compound; space group; case; method; result; lab value
Hf5Ga3; P63/mcm; -1.2% biaxial strain in the (0001) plane; DFT (r2SCAN); "lattice constant a 7.848 Å; lattice parameter c 5.716 Å; mass per unit volume 12.00 g/cc; nearest-neighbor distance averaged over all atoms 2.726 Å; shortest bond length from Ga to its first coordination sphere 2.700 Å; longest Ga–neighbour distance in the first coordination sphere 3.309 Å"; unstrained Hf5Ga3 (P63/mcm): a = 7.96, c = 5.678 Å (powder X-ray diffraction)
CrZr2HfF12; R-3m; -; DFT (PBEsol); "lattice constant a 5.883 Å; lattice parameter c 28.64 Å; mass per unit volume 3.720 g/cc; nearest-neighbor distance averaged over all atoms 2.020 Å; shortest bond length from Cr to its first coordination sphere 2.147 Å; longest Cr–neighbour distance in the first coordination sphere 2.147 Å"; -
NiAs-type NiTe; -; (0001) biaxial strain, ε = +1%; DFT (PBEsol); "lattice constant a 4.013 Å; lattice parameter c 5.127 Å; mass per unit volume 8.653 g/cc; nearest-neighbor distance averaged over all atoms 2.606 Å; shortest bond length from Ni to its first coordination sphere 2.564 Å; longest Ni–neighbour distance in the first coordination sphere 2.648 Å"; "unstrained NiTe (NiAs type, P63/mmc): a = 3.965, c = 5.358 Å (298 K); unstrained NiTe (imgreite, P63/mmc): density 8.47 g/cm³ (calculated from X-ray cell)"
CuK2As; Cmcm; at a pressure of 1.5 GPa; DFT (PBE); "lattice constant a 9.926 Å; b 7.526 Å; lattice parameter c 5.795 Å; mass per unit volume 3.324 g/cc; nearest-neighbor distance averaged over all atoms 2.851 Å; shortest bond length from Cu to its first coordination sphere 2.345 Å"; -
Ga3InSe2S2; P3m1; at a pressure of 3 GPa; PBE+D3(BJ); "lattice constant a 3.689 Å; lattice parameter c 15.30 Å; mass per unit volume 5.030 g/cc; nearest-neighbor distance averaged over all atoms 2.435 Å; shortest bond length from Se to its first coordination sphere 2.445 Å; longest Se–neighbour distance in the first coordination sphere 2.448 Å"; -
SnHfSr2O6; I4/m; -; DFT (PBEsol); "lattice constant a 5.703 Å; lattice parameter c 8.232 Å; mass per unit volume 7.051 g/cc; nearest-neighbor distance averaged over all atoms 2.164 Å"; -
MnBaC2O6; R-3c; -; PBE+U; "lattice constant a 5.134 Å; lattice parameter c 35.46 Å"; -
GeSi3C4; P3m1; (0001) biaxial strain, ε = -0.75%; DFT (PBEsol); "lattice constant a 3.093 Å; lattice parameter c 10.22 Å; mass per unit volume 4.020 g/cc; nearest-neighbor distance averaged over all atoms 1.890 Å; shortest bond length from C to its first coordination sphere 1.874 Å; longest C–neighbour distance in the first coordination sphere 1.988 Å"; -